| crystal | space group | system | measured | theory | remark | result |
|---|---|---|---|---|---|---|
| Sn₂GeSi₃N₈ | #6 | (001) in-plane biaxial strain of -1% | - | PBEsol | - | computed E_g (direct) 1.896 eV |
| Pd₄InGe | #187 | - | - | PET-MAD-S 1.6 (machine-learned potential) | - | second-order elastic constant C11 180.0 GPa; second-order elastic constant C12 184.8 GPa; second-order elastic constant C13 94.01 GPa; second-order elastic constant C33 214.6 GPa; second-order elastic constant C44 21.54 GPa |
| PZT 50/50 | #87 | - | - | PBEsol | - | direction-averaged hole mass m_h (harmonic mean) 0.658 m0 |
| Na₅ClBr₄ | #139 | - | - | r2SCAN | - | direction-averaged hole mass m_h (harmonic mean) 1.335 m0 |
| CuTaS₃ | #62 | (001) in-plane biaxial strain of +1% | unstrained CuTaS3 (Pnma): volume = 19.80 Å³/atom (diffraction) | r2SCAN | - | atomic volume 20 A^3/atom |
| gamma-TiCu | - | under an applied pressure of 2 GPa | - | EAM (force field) | without LO-TO splitting | highest optical phonon frequency at Γ 276 cm^-1 |
| zinc-blende aluminum antimonide | - | (001) in-plane biaxial strain of -4.5% | unstrained AlSb (F-43m): volume = 28.86 Å³/atom (diffraction) | SevenNet-l3i5+D3(BJ) (machine-learned potential) | - | atomic volume 28 A^3/atom |
| TaSi2C3 | I-4m2 | - | - | PET-OMat-S (machine-learned potential) | - | formation energy 0.0 eV/atom |